First-principles data

Crystal, Symmetry, Method, Remark, Result, experimental value
O2 Pt1 Zn1, "P-6m2, hexagonal", r²SCAN, the magnetic order is undecided, largest local moment 0.23 μB; volume magnetization μ0M 0.00 T; absolute value of the spin polarization at EF 0.00 %; energy change from FM to the most stable non-FM ordering -4 meV per magnetic atom, -
Ca1 Mn1 N3 Ti1, "Cmcm, orthorhombic", r²SCAN, -, formation energy from the elements -1.1 eV/atom, -
Ga1 N3 Zn3, "P2_12_12_1, orthorhombic", r²SCAN, -, net magnetic moment μ 0.0 μ_B/atom, -
Bi2 Se1 Y2 Zr1 (10-11) surface, "P6_3/mmc, hexagonal", r²SCAN, -, work function φ 4.0 eV, -
YCu3CrTc3O12, R-3, r2SCAN+U, -, formation energy from the elements -1.8 eV/atom, -
HfTa2N4H2, P-3m1, r²SCAN, -, formation energy from the elements -1.1 eV/atom, -
LiI, P63mc, HSE06, -, calculated minimum direct energy gap 5.40 eV, "LiI (P63mc): optical gap 6.12 eV (film, exciton spectrum)"
CuPd2O3, Cmme, r2SCAN+U, the magnetic order is undecided, largest local moment 0.65 μB; volume magnetization μ0M 0.00 T; absolute value of the spin polarization at EF 0.00 %; energy change from FM to the most stable non-FM ordering -18.5 meV per magnetic atom, -